DFT results

PtSn4 (Ccce); PBE (remark: doubtful); mean density of states in a window of roughly ±0.2 eV centred on EF 0.339 states/eV per atom
Ba5Nb4MnO15 (R-3m); PBE+U; formation enthalpy -3.18 eV/atom
SnSi3Ge4 (I212121); PBE; mean atomic volume 23.7 Å^3/atom
δ-tungsten mononitride (P-6m2), (0001) biaxial strain, ε = +2%; WC; mean atomic volume 10.4 Å^3/atom [expt.: unstrained WN (P-6m2): volume 10.23 Å³/atom (diffraction)]
HfZr3N4 (R-3m); PET-MAD-S 1.6 (machine-learned potential); mean atomic volume 12.0 Å^3/atom
zirconium germanate (P2/c); PBEsol (remark: doubtful); hole effective mass (harmonic mean over directions) 2.407 mₑ
Hf3VO8 (Cmmm); PBEsol; magnetic moment per atom 0.08 μB/atom
Na2Cu2TeO6 (C2/m); PBE0; magnetic moment per atom 0.00 μB/atom
iron oxychloride (P2/c); HSE06; highest spin magnetic moment among all atomic sites 4.111 μB
BaCaSn2O6 (P4mm); rigid-ion Morse (force field); mean atomic volume 13.5 Å^3/atom
rock-salt ScN (Fm-3m), +3% uniaxial strain along [001]; r2SCAN; mean atomic volume 11.6 Å^3/atom [expt.: unstrained ScN (Fm-3m): volume 10.94 Å³/atom (diffraction)]
AuAl5S8 (F-43m); PET-OMat-S+D3(BJ) (machine-learned potential); mean atomic volume 18.1 Å^3/atom